Computed values

Crystal; Symmetry; Functional; Remark; Result; expt.
LiBF4; No. 82; r2SCAN; -; heat of formation -3.16 eV/atom; LiBF4 (P3121): formation enthalpy -1838.4 kJ/mol, or -3.1756 eV/atom (298 K)
NaIrGe4; I4/mcm; r2SCAN; -; net magnetization 0.00 μB/atom; -
ZrPb2; No. 180; r2SCAN; -; bulk modulus 80 GPa; -
Bi2ZnTiO6; No. 38; HSE06+D3; -; calculated band-gap energy 3.83 eV; -
SrGaTaO5; C2/c; r2SCAN; -; net magnetization 0.00 μB/atom; -
CaFeF6; No. 4; r2SCAN+U; the magnetic order is undecided; "maximum atomic magnetic moment μ_max 3.27 Bohr magnetons; magnetization 0.45 T; energetic preference for ferromagnetism over the lowest-lying alternative ordering 0.0 meV per magnetic atom"; -
ordered ThI0.5Cl3.5; No. 5; HSE06; -; calculated smallest direct band-gap energy Eg,dir 4.13 eV; -
TlCu3Ga4O12; No. 12; r2SCAN; -; average volume per atom 11.5 Å³/atom; -
MnNi4RuPt2; I4/mmm; r2SCAN; -; "maximum atomic magnetic moment μ_max 3.85 Bohr magnetons; magnetization 1.13 T; spin polarization ratio at the Fermi energy (absolute value) 41 %; energetic preference for ferromagnetism over the lowest-lying alternative ordering 48 meV per magnetic atom"; -
CaZn2N2; No. 164; a fit to the RPA's screening (on r2SCAN's bands); -; screening parameter 1.41 Å⁻¹; -
Cs2NaTmO3; No. 12; r2SCAN; -; heat of formation -2.17 eV/atom; -
RbCuMnS2; No. 119; r2SCAN; -; "calculated density 4.15 g/cc; decomposition energy (negative if stable) -14 meV per atom; cohesion energy 3.80 eV/atom"; -
layered LiVO2; -; PBE+U, of the electrons alone; -; "refr. index 2.286; birefringence Δn 0.621"; -
Sc3Pt4Si4; No. 71; r2SCAN; -; average volume per atom 16.1 Å³/atom; -
K2ZnF4; No. 139; r2SCAN0; -; "calculated smallest direct band-gap energy Eg,dir 9.52 eV; calculated density 3.46 g/cc; decomposition energy (negative if stable) -5 meV per atom"; -
Cs2WSe4; No. 88; HSE06; -; calculated band-gap energy 2.83 eV; -
CaLaTe2; No. 59; PBE; -; "calculated density 5.42 g/cc; cohesion energy 4.34 eV/atom; density of states at the Fermi energy 0.44 per eV per atom"; -
Cs2MnCrO4; I-4; r2SCAN; -; conduction band edge spin splitting 0.84 eV; -
Y6CoTe2; No. 38; r2SCAN; -; heat of formation -0.72 eV/atom; -
MgBe2P2; No. 164; r2SCAN; -; "incompressibility 94 GPa; modulus of rigidity 64 GPa; modulus of elasticity 157 GPa"; -
RbYbLuF6; I4mm; the Hubbard-I limit (on PBEsol, with multiplets scaled to measurement); -; valence of the f ion in the Hubbard-I limit 2; -
BiCdO2Cl; No. 11; r2SCAN+U; -; average volume per atom 19.0 Å³/atom; volume 18.65 Å³/atom (293 K, diffraction)
Ba2CoTi2O7; C2/c; r2SCAN+U; -; heat of formation -2.89 eV/atom; -
Zr3Nb2BeGe3; No. 193; r2SCAN; -; "calculated density 7.38 g/cc; decomposition energy (negative if stable) 46 meV per atom; cohesion energy 5.75 eV/atom; density of states at the Fermi energy 0.40 per eV per atom"; -